| Crystal | Space group | Functional | Result | lab value |
|---|---|---|---|---|
| Ba3Zr2O7 | I4/mmm | DFT-HSE06 | computed E_gap 4.71 eV | - |
| BaGe2 | Pnma, #62 | r2SCANh | magnetic moment per atom 0.00 μB per atom | - |
| Sc2GeS | R-3m, #166 | DFT-r2SCAN | density ρ 4.15 g/cm^3; energy above the lowest-energy combination of other phases 24 meV atom⁻¹; atomisation energy per atom 5.24 eV atom⁻¹; density of states at the Fermi level 0.20 per eV per atom | - |
| Zr2Hf | P6/mmm, #191 | DFT-r2SCAN | cell volume per atom 22.6 Å³ per atom | - |
| Sb8Te3 | R-3m, #166 | G₀W₀@HSE06 with spin-orbit coupling | signed inversion gap at the G0W0 level (negative when bands are inverted) -1.05 eV; G0W0 class margin 0.57 eV | - |
| Ti3C2S | P63/mmc, #194 | DFT-r2SCAN | enthalpy of formation -1.28 eV atom⁻¹ | - |
| Li3ScB2O6 | P21/c, #14 | DFT-HSE06 | computed lowest direct bandgap 6.75 eV | - |
| Co2AsO4Cl | P21/m, #11 | DFT-PBEsol | density ρ 4.52 g/cm^3; energy above the lowest-energy combination of other phases 175 meV atom⁻¹ | - |
| Pd12Ba2Ge7 | P-6, #174 | DFT-r2SCAN | cell volume per atom 17.6 Å³ per atom | - |
| Na2SnSe3 | P21/c | r2SCAN+rVV10 | cell volume per atom 27.3 Å³ per atom | - |
| L12 FePd3 | Pm-3m | the RPA on formation and cohesion (on r2SCAN's orbitals) | RPA atomization energy per atom 3.98 eV atom⁻¹; ACFDT-RPA formation energy -0.248 eV atom⁻¹ | formation enthalpy -63.99 kJ/mol (high-temperature direct synthesis calorimetry) |
| SnTi2CaO6 | Amm2, #38 | DFT-r2SCAN | bulk modulus B 95 GPa | - |
| BaCr2O4 | Pmmn | derived from the RPA on the spins' coupling (on r2SCAN+U's orbitals) | RPA energy of the ferromagnetic state relative to the most stable antiparallel order 24 meV per magnetic atom | - |
| Pd2AuIn2 | Cmc21 | DFT-r2SCAN | magnetic moment per atom 0.00 μB per atom | - |
| PtPdNb6 | Pm-3, #200 | r2SCAN+DMFT at 600 K with a fixed double counting | magnetic-ion contribution to the states at the poorer edge of the DMFT gap (0 if there is no gap or a wide band sets it) 0.00 % | - |
| Ba2PdO3 | Immm | DFT-r2SCAN | magnetic moment per atom 0.00 μB per atom | - |